With GGA-PBEsol, we obtain for Ru₂Cu₃ (space group I4/mmm, No. 139) a room-temperature resistivity of 21.1 μΩ·cm.

Calculations on TiTa₂Si₂ (space group P4/mbm, No. 127) with GGA-PBEsol yield a room-temperature resistivity of 25.6 μΩ·cm.

With GGA-PBEsol, we obtain for CaNiCu2 (space group R3m) a room-temperature resistivity of 6.2 μΩ·cm.

With GGA-PBEsol, we obtain for TaWNb₂C₄ (space group P3m1, No. 156) a room-temperature resistivity of 43.3 μΩ·cm.

Calculations on Hf₂Ti₂C₃ (space group I4/mmm, No. 139) with GGA-PBEsol yield a room-temperature resistivity of 40.4 μΩ·cm.

With GGA-PBEsol, we obtain for AlVW (space group P3m1, No. 156) a room-temperature resistivity of 15.4 μΩ·cm.

With r2SCAN meta-GGA, we obtain for LaNiCuZn (space group R3m, No. 160) a room-temperature resistivity of 35.2 μΩ·cm.

With r2SCAN meta-GGA, we obtain for Sc₃Pd₂Zn (space group P4/mmm, No. 123) a room-temperature resistivity of 18.3 μΩ·cm.

Calculations on V2AlC MAX phase (space group P63/mmc) (-0.5% biaxial strain in the (10-10) plane) with r2SCAN meta-GGA yield a room-temperature resistivity of 18.2 μΩ·cm. When unstrained V2AlC (P63/mmc) is measured, the resistivity is 80 μΩ cm (polycrystal, 295 K, four-probe).

Calculations on Nb₂BP (space group P6₃/mmc, No. 194) with GGA-PBEsol yield a room-temperature resistivity of 21.1 μΩ·cm.

With r2SCAN meta-GGA, we obtain for ZrAgInAl (space group Pmmm, No. 47) a room-temperature resistivity of 13.4 μΩ·cm.

Calculations on BaZn₂InSn (space group I4̄m2, No. 119) (keeping the BaAu₂InSn lattice) with r2SCAN meta-GGA yield a room-temperature resistivity of 25.2 μΩ·cm.

With GGA-PBEsol, we obtain for Ta₂MoSi (space group P4₂/mmc, No. 131) a room-temperature resistivity of 45.4 μΩ·cm.

Calculations on WVC₂ (space group P6̄, No. 174) with GGA-PBEsol yield a room-temperature resistivity of 43.7 μΩ·cm.

Calculations on LaCuGa₂Al (space group Imm2, No. 44) (keeping the LaPtGa₂Al lattice) with GGA-PBEsol yield a room-temperature resistivity of 18.7 μΩ·cm.

Calculations on CaRhSi₃ (space group I4mm, No. 107) (keeping the CaRhGe₃ lattice) with GGA-PBEsol yield a room-temperature resistivity of 38.9 μΩ·cm.

With r2SCAN meta-GGA, we obtain for NbTiMo₂ (space group F4̄3m, No. 216) (keeping the NbWMo₂ lattice) a room-temperature resistivity of 13.4 μΩ·cm.

With GGA-PBEsol, we obtain for SrLaN₄ (space group C2, No. 5) a room-temperature resistivity of 19.1 μΩ·cm.

Calculations on Zr₃PdZn₂ (space group P4mm, No. 99) with GGA-PBEsol yield a room-temperature resistivity of 66.2 μΩ·cm.

Calculations on YZrB₄ (space group P6/mmm, No. 191) (m/n superlattice, m = 2, n = 2) with r2SCAN meta-GGA yield a room-temperature resistivity of 15.5 μΩ·cm.

Calculations on HfZr₂TaN₄ (space group P3m1, No. 156) with r2SCAN meta-GGA yield a room-temperature resistivity of 35.1 μΩ·cm.

With GGA-PBEsol, we obtain for Y₃AgAl₃Si₂ (space group P6̄2m, No. 189) a room-temperature resistivity of 54.5 μΩ·cm.

With GGA-PBEsol, we obtain for WMo₂C₃ (space group Amm2, No. 38) a room-temperature resistivity of 9.3 μΩ·cm.

Calculations on Pt3Pd (space group Pm-3m) (on the lattice of Pt3Ag) with GGA-PBEsol yield a room-temperature resistivity of 10.1 μΩ·cm.